When Sn replacing Ge (SnGe) in orthorhombic NiPdGeSi in No. 25 (with 25% tin) is calculated with MS2, the average DOS within approximately ±0.4 eV of the Fermi level is 0.283 states/eV per atom.

We ran GGA-PBE on tetragonal ordered NaZnAs0.5Sb0.5 in No. 99 (remark: doubtful) and found that its average DOS within approximately ±0.4 eV of the Fermi level is 0.066 states/eV per atom.

We ran r²SCAN on Cu replacing Zn (CuZn) in trigonal Zn2CaSb2 in No. 164 (1 of 12 replaced) and found that its average DOS within approximately ±0.4 eV of the Fermi level is 0.111 states/eV per atom.

When a neutral Si vacancy defect (VSi) in rhombohedral Sn2SiC in No. 160 (calculated in a cell of 28 atoms) is calculated with GGA-PBE, the average DOS within approximately ±0.4 eV of the Fermi level is 0.156 states/eV per atom.

We ran GGA-PBEsol on Sb substituting for Zr in a sheet of TiZrNTe2 (1 in 7) and found that its average DOS within approximately ±0.4 eV of the Fermi level is 0.456 states/eV per atom.

When Ge replacing Sb (GeSb) in tetragonal MnCuSb in No. 119 (1 of 8 replaced) is calculated with GGA-PBEsol, the average DOS within approximately ±0.4 eV of the Fermi level is 0.383 states/eV per atom, the net spin magnetization integrated over the cell is 0.060 μ_B and the maximum spin magnetic moment on a single atom is 3.769 μ_B.

When P replacing S (PS) (site 1 of 4) in orthorhombic ordered Ta0.75Nb0.25S2 in No. 25 (1 of 16 replaced) is calculated with PBE+D3(BJ) (remark: doubtful), the average DOS within approximately ±0.4 eV of the Fermi level is 0.626 states/eV per atom.

We ran GGA-PBEsol on Hf substituting for Ti in TiO in P63/mmc (1 in 18) and found that its average DOS within approximately ±0.4 eV of the Fermi level is 0.431 states/eV per atom.

When Br replacing S (BrS) (next to 3 Mo) in hexagonal MoTaS4 in No. 187 (1 of 16 replaced) is calculated with vdW-DF-C09, the average DOS within approximately ±0.4 eV of the Fermi level is 0.406 states/eV per atom.

We ran GGA-PBE on a neutral Al vacancy defect (VAl) (next to 10 Al and 2 Mo) in rhombohedral Al5Mo in No. 167 (calculated in a cell of 48 atoms) and found that its average DOS within approximately ±0.4 eV of the Fermi level is 0.217 states/eV per atom.

When P substituting for C (next to 6 W) in TiW3C2N2 in P3m1 (1 in 8) is calculated with r²SCAN, the average DOS within approximately ±0.4 eV of the Fermi level is 0.339 states/eV per atom.

When Hf substituting for Y in YAuCu4 in F-43m (1 in 4) is calculated with vdW-DF-cx, the average DOS within approximately ±0.4 eV of the Fermi level is 0.466 states/eV per atom.

When Ni2Ge in P63/mmc is calculated with revPBE, the average DOS within approximately ±0.4 eV of the Fermi level is 0.590 states/eV per atom.

When trigonal TiSiCSn in No. 156 is calculated with revPBE, the average DOS within approximately ±0.4 eV of the Fermi level is 0.753 states/eV per atom, the spin polarisation near the Fermi level is 25.37 % and the maximum spin magnetic moment on a single atom is 1.919 μ_B.

We ran DFT-LDA on Al replacing Si (AlSi) (site 4 of 5) in trigonal SnSi5 in No. 164 (1 of 30 replaced) and found that its average DOS within approximately ±0.4 eV of the Fermi level is 0.095 states/eV per atom.

When P replacing C (PC) (site 2 of 7) in rhombohedral Nb2Ta4HfC7 in No. 160 (with 4.76% phosphorus) is calculated with GGA-PBEsol, the average DOS within approximately ±0.4 eV of the Fermi level is 0.315 states/eV per atom.

When tetragonal Mn2LaGe2 in No. 139 is calculated with PW91, the average DOS within approximately ±0.4 eV of the Fermi level is 0.741 states/eV per atom, the spin polarisation near the Fermi level is -23.30 % and the maximum spin magnetic moment on a single atom is 2.064 μ_B. In experiments on it, the ordered moment is 3.13 μB (for Mn, roughly, the total of in-plane spiral and ferromagnetic components, at 28 K, by neutron diffraction, on a powder).

When Nb substituting for Hf in HfMoN2 in P-6m2 (1 in 9) is calculated with r²SCAN, the average DOS within approximately ±0.4 eV of the Fermi level is 0.274 states/eV per atom.

We ran r²SCAN on Ag replacing Cu (AgCu) (site 1 of 5) in hexagonal Cu9Ni in No. 187 (with 3.7% silver) and found that its average DOS within approximately ±0.4 eV of the Fermi level is 0.409 states/eV per atom, its spin polarisation near the Fermi level is -16.48 %, its net spin magnetization integrated over the cell is 0.975 μ_B and its maximum spin magnetic moment on a single atom is 0.370 μ_B.

When S replacing P (SP) in rhombohedral K4PCl in No. 166 (1 of 4 replaced) is calculated with r²SCAN, the average DOS within approximately ±0.4 eV of the Fermi level is 0.115 states/eV per atom.

When Se replacing S (SeS) in pyrite-type CuS2 (with 12.5% selenium) is calculated with r²SCAN+D4, the average DOS within approximately ±0.4 eV of the Fermi level is 0.509 states/eV per atom.

We ran GGA-PBE on Ge substituting for Nb in VNbSe4 in P-6m2 (1 in 4) and found that its average DOS within approximately ±0.4 eV of the Fermi level is 0.552 states/eV per atom, its spin polarisation near the Fermi level is -13.06 %, its net spin magnetization integrated over the cell is 3.549 μ_B and its maximum spin magnetic moment on a single atom is 1.164 μ_B.

When NiS in R-3m is calculated with PW91, the average DOS within approximately ±0.4 eV of the Fermi level is 0.673 states/eV per atom and the maximum spin magnetic moment on a single atom is 0.449 μ_B. Experiment gives NiS (phase not stated) an ordered moment of 1.7 μB (for Ni, antiferromagnetic phase, absolute moment).

When β1-Ni3Si is calculated with GGA-PBEsol (remark: doubtful), the average DOS within approximately ±0.4 eV of the Fermi level is 0.496 states/eV per atom.